DFT results

Crystal	Space group	Case	Theory	Remark	Highest phonon wavenumber at q = 0 (without LO–TO splitting) [1/cm]	measured
HgSeTe2Zn2	No. 156	at 2 GPa	GGA-PBEsol	without LO-TO splitting	201	-
CdZnO2	Pmc21	-	GGA-PBEsol	without LO-TO splitting	524	-
HfO6SnZn2	No. 146	-	SevenNet-l3i5+D3(BJ) (machine-learned potential)	without LO-TO splitting	713	-
CGe3	No. 11	-	GFN1-xTB (tight binding)	without LO-TO splitting	566	-
AlGa2N4Sc	No. 156	at 4 GPa	GGA-PBE	without LO-TO splitting	761	-
trigonal Te	P3221	at 1.5 GPa	LDA	without LO-TO splitting	125	Te (crystalline tellurium, P3121) at ambient pressure: highest zone-centre phonon = 142 cm⁻¹ (Raman scattering)
β-GaSe	P63/mmc	-	LDA	without LO-TO splitting	317	highest zone-centre phonon = 306.4 cm⁻¹ (hexagonal layered (beta), single crystal, Raman scattering)
GeS2	No. 122	-	GGA-PBE	without LO-TO splitting	382	-
Cl5K3Zn	No. 140	-	PET-OMat-S (machine-learned potential)	without LO-TO splitting	297	-
GeMoSi7W3	No. 107	-	SevenNet-0 (machine-learned potential)	without LO-TO splitting	336	-
L12 Ag3Mg	No. 221	+1.5% biaxial strain in the (001) plane	EAM (force field)	without LO-TO splitting	277	-
Y3Sc2InN6	Cm	-	PET-OMat-S (machine-learned potential)	without LO-TO splitting	587	-
FeLaO6Sr2	No. 148	-	PET-OMat-S (machine-learned potential)	without LO-TO splitting	552	-
AlBNP	P3m1	-3% biaxial strain in the (0001) plane	GGA-PBEsol	without LO-TO splitting	886	-
GeMgN2	No. 160	+1.6% biaxial strain in the (0001) plane, other dimensions held	MACE-MPA-0+D3(BJ) (machine-learned potential)	without LO-TO splitting	782	-
BiLa2O6Ti	No. 225	-	PET-OMat-S (machine-learned potential)	without LO-TO splitting	742	-
C2FeMg2Ni4Rh	No. 139	-	PET-OMat-S (machine-learned potential)	without LO-TO splitting	779	-
Al2GaN4Y	No. 156	-	LDA	without LO-TO splitting	803	-
Ag2O2Pd	No. 71	at 4 GPa	WC	without LO-TO splitting	488	-
O4ScTa	No. 115	-	GGA-PBE	without LO-TO splitting	658	-
CdZnSnO4	Pmma	-	SevenNet-0 (machine-learned potential)	without LO-TO splitting	632	-
HfN6Ti4Zr	No. 12	-	SevenNet-0 (machine-learned potential)	without LO-TO splitting	554	-
O6PbSr2Zr	No. 225	-	GGA-PBEsol	without LO-TO splitting	797	-
O2PbSnSr6	No. 123	-	MACE-MPA-0+D3(BJ) (machine-learned potential)	without LO-TO splitting	335	-
AlTa	No. 123	-	GGA-PBEsol	without LO-TO splitting	303	-
AlMn	No. 221	on the lattice of MnPt	PET-OMat-S (machine-learned potential)	without LO-TO splitting	242	-
CdZnSn2O6	R3	-	GGA-PBE	without LO-TO splitting	561	-
Cs2FI	No. 166	-	vdW-DF-cx	without LO-TO splitting	156	-
BrK	-	two-dimensional structure	LDA	without LO-TO splitting	149	-
CrZrCN	R3m	-	PET-OMat-S (machine-learned potential)	not the ground state; without LO-TO splitting	634	-
quaternary Heusler AlCoMnV	-	-	SevenNet-0 (machine-learned potential)	without LO-TO splitting	288	-
CdGeTe4Tl2	No. 121	+2% uniaxial strain along [001]	r²SCAN	without LO-TO splitting	220	-